{"formula": "purple plague (AuAl2)", "sg": "Fm-3m, #225", "case": "-1.5% (111) biaxial strain", "xc": "HSEsol+SOC", "atomic volume [Å³ per atom]": 17.5, "measured": "unstrained AuAl2 (Fm-3m): volume = 18.00 Å³/atom (diffraction)"}
{"formula": "Zr3S4Se2", "sg": "P31m, #157", "xc": "rVV10", "atomic volume [Å³ per atom]": 24.1}
{"formula": "BeMg3S2Te2", "sg": "R3m, #160", "xc": "DFT-r2SCAN", "atomic volume [Å³ per atom]": 25.3}
{"formula": "CsKZnO2", "sg": "I4mm, #107", "xc": "rMS-RPBEl", "atomic volume [Å³ per atom]": 26.5}
{"formula": "PbGe4SeTe4", "sg": "I4/mmm, #139", "xc": "DFT-r2SCAN", "atomic volume [Å³ per atom]": 27.4}
{"formula": "NaBaAgSnSe4", "sg": "I-4, #82", "xc": "DFT-r2SCAN", "atomic volume [Å³ per atom]": 29.2}
{"formula": "RuSn2", "sg": "I4/mcm", "xc": "DFT-PBEsol", "atomic volume [Å³ per atom]": 19.2, "measured": "volume = 19.37 Å³/atom (diffraction)"}
{"formula": "RbAgSe", "sg": "P4/nmm, #129", "xc": "SG4", "atomic volume [Å³ per atom]": 27.2}
{"formula": "HfPd6Zn", "sg": "P4/mmm, #123", "case": "+1.5% (001) biaxial strain", "xc": "mBEEF", "atomic volume [Å³ per atom]": 15.0}
{"formula": "CoPd5", "sg": "P-62m, #189", "xc": "SevenNet-0 (machine-learned potential)", "atomic volume [Å³ per atom]": 14.9}
{"formula": "ZrNiSn", "sg": "P63mc", "xc": "MACE-MPA-0 (machine-learned potential)", "atomic volume [Å³ per atom]": 18.6, "measured": "ZrNiSn (F-43m): volume = 18.91 Å³/atom (diffraction)"}
{"formula": "NbCu", "sg": "P4/mmm, #123", "xc": "MS2", "atomic volume [Å³ per atom]": 14.6}
{"formula": "AuCuIn4", "sg": "I422, #97", "xc": "DFT-PBEsol", "atomic volume [Å³ per atom]": 20.4}
{"formula": "Ta5Nb", "sg": "Cmmm, #65", "xc": "DFT-HSE06", "atomic volume [Å³ per atom]": 18.1}
{"formula": "Si3GeO8", "sg": "Cc, #9", "xc": "rigid-ion Morse (force field)", "atomic volume [Å³ per atom]": 12.2}
{"formula": "Ta2NbC2", "sg": "C2/c, #15", "xc": "r2SCAN+SOC", "atomic volume [Å³ per atom]": 12.9}
{"formula": "BaPbSe2", "sg": "P63/mmc, #194", "xc": "DFT-r2SCAN", "atomic volume [Å³ per atom]": 32.9}
{"formula": "laitakarite (Bi4Se3)", "case": "+1% (0001) biaxial strain", "xc": "r2SCAN+D3(BJ)", "atomic volume [Å³ per atom]": 30.8, "measured": "unstrained Bi4Se3 (R-3m): volume = 30.08 Å³/atom (diffraction)"}
{"formula": "CuAgB2S4", "sg": "I-4, #82", "case": "+1.2% (100) biaxial strain", "xc": "PBEsol+U", "atomic volume [Å³ per atom]": 14.9}
{"formula": "NaCaCdBi", "sg": "F-43m", "xc": "PET-OMAD-S (machine-learned potential)", "atomic volume [Å³ per atom]": 27.3}
{"formula": "Mg2Pd3Ga", "sg": "P-3m1, #164", "xc": "DFT-PBEsol", "atomic volume [Å³ per atom]": 15.0}
{"formula": "CsYLuF7", "sg": "Amm2, #38", "xc": "PET-MAD-S 1.6+D3(BJ) (machine-learned potential)", "atomic volume [Å³ per atom]": 17.1}
{"formula": "Ag3Si2", "sg": "R-3m, #166", "xc": "SevenNet-l3i5 (machine-learned potential)", "atomic volume [Å³ per atom]": 17.0}
{"formula": "LiInSSe", "sg": "I212121", "xc": "optB88-vdW", "atomic volume [Å³ per atom]": 24.9}
{"formula": "ZrTiSe4", "sg": "P2/m, #10", "case": "+1.5% (100) biaxial strain", "xc": "rVV10", "atomic volume [Å³ per atom]": 24.7, "measured": "unstrained ZrTiSe4 (P2/m): volume = 23.13 Å³/atom (diffraction)"}
{"formula": "FrK4Br5", "sg": "Immm, #71", "xc": "DFT-r2SCAN", "atomic volume [Å³ per atom]": 39.6}
{"formula": "HfTiB4", "sg": "P6/mmm, #191", "case": "superlattice period 1 + 1", "xc": "HSEsol+SOC", "atomic volume [Å³ per atom]": 9.0}
{"formula": "K2CuIrH6", "sg": "P-3m1", "xc": "r2SCAN-L", "atomic volume [Å³ per atom]": 13.7}
{"formula": "TaNiSi4", "sg": "R-3m, #166", "xc": "DFT-r2SCAN", "atomic volume [Å³ per atom]": 14.7}
{"formula": "TaNbPt2Zn8", "sg": "C2/m, #12", "xc": "r2SCAN+SOC", "atomic volume [Å³ per atom]": 14.8}
{"formula": "ZrS", "sg": "P4/nmm", "xc": "rev-vdW-DF2", "atomic volume [Å³ per atom]": 17.9, "measured": "volume = 19.88 Å³/atom (diffraction)"}
{"formula": "TiRuGe", "sg": "P-6m2, #187", "xc": "OFR2", "atomic volume [Å³ per atom]": 14.9}